| formula | symmetry | system | functional | calculated band gap [eV] | lab value |
|---|---|---|---|---|---|
| 9R lithium | R-3m, rhombohedral | uniaxially strained by -1% along [0001] | BLYP | 0.00 | unstrained Li (R-3m): band gap = 0 eV (a metal, no gap) |
| Y2O3 | P-3m1 | on the lattice of La2O3 | GW (G₀W₀@PBE) | 4.82 | unstrained Y2O3 (Ia-3): band gap = 5.6 eV (approximate) |
| monoclinic AlB2N3 | Cm, monoclinic | under biaxial strain of +1.2% in the (001) plane | rev-vdW-DF2 | 3.03 | - |
| orthorhombic ZrSi2O6 | C222, orthorhombic | under biaxial strain of +3% in the (001) plane | PBE0@PBE | 7.41 | - |
| HfGeSn3S5Se5 | P3m1 | - | HSE06 | 0.75 | - |
| YF3 | Pnma | - | mBJ | 9.03 | - |
| bismuth telluride | - | free-standing 2D crystal, strained +1% along both in-plane axes | PBE | 0.84 | - |
| cubic CsKAgSbCl6 | F-43m, cubic | - | r²SCAN+rVV10 | 1.51 | - |
| orthorhombic Ga3P2N | Cmc2_1, orthorhombic | - | HSE06@PBE | 2.41 | - |
| hexagonal Ag3Cu3Ga2 | P-6m2, hexagonal | - | rev-vdW-DF2 | 0.00 | - |
| monoclinic Cd2SSe | Cm, monoclinic | under biaxial strain of +1% in the (100) plane | PBE0 | 2.30 | - |
| MgAg2SiS4 | I-4 | +4.5% biaxial strain in the (001) plane | HSE06@PBE | 2.78 | - |
| tetragonal KLaHf2O6 | I-42m, tetragonal | - | HSE06 | 5.61 | - |
| orthorhombic CoNiGeSi | Pmm2, orthorhombic | under biaxial strain of +2.4% in the (010) plane | PBEsol | 0.00 | - |
| MgZnO2 | P-4m2 | +2.4% biaxial strain in the (001) plane | GLLB-SC | 4.17 | Mg0.5Zn0.5O (alloy): band gap = 4.5 eV (film) |
| trigonal ZrWTi2N4 | P-3m1, trigonal | applied [1-100]–[11-20] shear of +6.75% | PBEsol | 0.00 | - |